PrMnGe (P4/nmm): calculated and measured properties

Lattice constant a. Experiment gives 4.182 Å. Calculations give 3.982 Å with GGA-PBEsol.

Lattice constant c. Measurements give 7.308 Å. Calculations give 7.134 Å with GGA-PBEsol.